I-copper tungsten sulfide, two-dimensional (2D) nanosheet, 1 monolayer / PBE / calculated band gap: 1.61 eV; vs observed: bulk Cu2WS4 (I-42m): band gap = 2.1 eV (powder, diffuse reflectance)
In3Al2P2As3 (Cm) / HSE06@PBE / calculated widest gap near the Fermi level: 0.916 eV / calculated gap between filled and empty levels: 0.916 eV
tetradymite (Bi2Te2S) (R-3m), sheet, 1 layer / r2SCAN+D3(BJ) / ionization energy: 5.65 eV
cubic KRbAgAlF6 (F-43m), V_K[0] defect, 40-atom simulation cell / PBEsol / net spin moment of the cell: 1 μB / largest spin moment on one atom: 0.176 μB
orthorhombic carborundum (Pmma), (100) slab, film thickness 4.5 Å / r²SCAN / density of states within about 0.2 eV of the Fermi level: 0.440 states/eV per atom
tetragonal ordered Mg0.5Zn0.5Te (P-4m2) / RPBE / hole mass (harmonic mean over directions): 0.303 m_e / energy of mixing from ZnTe and MgTe in the F-43m structure: 15.16 meV/atom
trigonal ordered CdS0.5Se0.5 (P3m1), Cl_S defect, 1 of 9 replaced / TPSS (remark: doubtful: it includes the strain energy of another functional's geometry) / substitution energy: 0.51 eV
ordered In0.5Ga0.5Te, two-dimensional (2D) nanosheet / r²SCAN / lattice constant a: 4.205 Å / height between the outermost atoms: 5.274 Å
In2GaAl2N5 (R3m), S substituting for N (next to 3 Ga and 1 In), 1 in 15 / LDA (remark: doubtful: it includes the strain energy of another functional's geometry) / substitution energy: 1.23 eV
trigonal SnSi2Ge3 (P3m1), (11-20) slab, H-capped slab of thickness 4.0 Å / HSE06 / calculated band gap: 2.74 eV
trigonal In2CS (P3m1), (11-20) slab, film thickness 7.6 Å / LDA (remark: doubtful: it includes the strain energy of another functional's geometry) / surface energy: 0.95 J/m2
rhombohedral scandium orthoaluminate (R3c), Sn_Al defect, 1 of 8 replaced / r²SCAN / net spin moment of the cell: 0.999 μB / largest spin moment on one atom: 0.263 μB